Calculated properties

We ran r2SCAN on tetragonal Nb3Mo2Au in P4/mmm and found that its V/N is 17 Å³ per atom.
When monoclinic barium selenite in P2_1/m is calculated with r2SCAN, the V/N is 17 Å³ per atom.
When orthorhombic CaAuZn2Al in Imm2 is calculated with r2SCAN, the V/N is 19 Å³ per atom.
We ran r2SCAN on tetragonal CaFe4Al8 in I4/mmm and found that its V/N is 15 Å³ per atom.
We ran r2SCAN on Sr2BiPdO6 in P21/c and found that its V/N is 14 Å³ per atom.
When hexagonal Ti2NiPtAl2 in P-6m2 is calculated with r2SCAN, the V/N is 15 Å³ per atom.
When tetragonal Tl4UO5 in I4/m is calculated with r2SCAN, the V/N is 20 Å³ per atom.
When K3YF6 in P21/c is calculated with r2SCAN, the V/N is 18 Å³ per atom.
We ran r2SCAN on tetragonal Ac2O2Te in I4/mmm and found that its V/N is 25 Å³ per atom.
We ran r2SCAN on hexagonal Sc2FeAl3 in P6_3/mmc and found that its V/N is 17 Å³ per atom.
We ran r2SCAN+U on monoclinic Ba12V4O19 in C2/m and found that its V/N is 18 Å³ per atom.
When triclinic C32H20Cu2Mo4N4O17 in P-1 is calculated with r2SCAN+rVV10, the V/N is 11 Å³ per atom.
When rhombohedral Rb4Y3PaSe8 in R-3m is calculated with r2SCAN+rVV10, the V/N is 30 Å³ per atom.
We ran r2SCAN+rVV10 on Nb2VTe4Se2 in P3m1 and found that its V/N is 26 Å³ per atom.
When hexagonal LuPt2B in P6_222 is calculated with r2SCAN, the V/N is 16 Å³ per atom.
We ran r2SCAN on tetragonal CuAg3Au4 in I4/mmm and found that its V/N is 17 Å³ per atom.
We ran r2SCAN+rVV10 on monoclinic C12H12N2O4S2 in C2/c and found that its V/N is 10 Å³ per atom.
When monoclinic K2CdNp3O12 in C2/m is calculated with r2SCAN, the V/N is 19 Å³ per atom.
When ε-Ag3Sn in Pmmn is calculated with r2SCAN, the V/N is 19 Å³ per atom. In experiments on it, the volume is 18.49 Å³/atom (diffraction).
When orthorhombic Sc3Sb2 in Pnma is calculated with r2SCAN, the V/N is 25 Å³ per atom.
We ran r2SCAN on rhombohedral K2W(O2)4 in R-3c and found that its V/N is 15 Å³ per atom. As measured, it has a volume of 14.92 Å³/atom (diffraction).
When orthorhombic MoPt5 in Cmmm is calculated with r2SCAN, the V/N is 15 Å³ per atom.
We ran r2SCAN on Zr6Ru5Pt in Immm and found that its V/N is 18 Å³ per atom.
When La3Pd3Si in C2/m is calculated with r2SCAN, the V/N is 24 Å³ per atom.
We ran r2SCAN on tetragonal LaMgPt2Ga in I-4m2 and found that its V/N is 20 Å³ per atom.
When AgCrF4 in Cmmm is calculated with r2SCAN+U, the V/N is 14 Å³ per atom.
We ran r2SCAN on tetragonal VCr2PtN in P4/mmm and found that its V/N is 12 Å³ per atom.
We ran r2SCAN on PbCr5Se8 in C2/m and found that its V/N is 22 Å³ per atom.
We ran r2SCAN+rVV10 on Cs2NaAmCl6 elpasolite and found that its V/N is 31 Å³ per atom.
When RaCrF6 in C2/m is calculated with r2SCAN+U, the V/N is 15 Å³ per atom.
When tetragonal Sr2IrPt3As4 in P-4m2 is calculated with r2SCAN, the V/N is 20 Å³ per atom.
When Ba2InF8 in C2/m is calculated with r2SCAN, the V/N is 15 Å³ per atom.